compound  space group  theory  result  measured
HgZn₃STe₃  R3m  PET-MAD-S 1.6 (machine-learned potential)  bulk modulus B 48 GPa  -
Ta₃NbMo₂  I4/mmm  GGA-PBEsol  volume per atom 17 Å3/atom  -
TaIrSi  Pnma  HSE12s  volume per atom 14 Å3/atom  volume 14.64 Å³/atom (diffraction)
SrK6F8  R-3  HSE  calculated E_g (direct) 7.514 eV  -